crystal  symmetry  experimental value  method  calculated energy band gap [eV]
tetragonal CaPd4P2  P42/mnm  -  DFT (r2SCAN)  0.00
zinc monoxide  -  band gap = 3.44 eV (wurtzite, single crystal, 10 K, photoluminescence)  hybrid DFT (HSE06)  2.51
tetragonal CuGaAl4Se8  P-4  -  hybrid DFT (HSE06)  1.69
triclinic Bi4O7  P-1  band gap = 1.89 eV (optical gap quoted from earlier work)  r2SCANh  2.29
tetragonal In2AsP  P-4m2  -  hybrid DFT (HSE06)  0.89
trigonal Cd2SeS  P3m1  -  hybrid DFT (HSE06)  1.70
cubic Sr4Os6O19  I23  -  hybrid DFT (HSE06)  1.23
Sr2Al7Ge  P4mm  -  DFT (r2SCAN)  0.00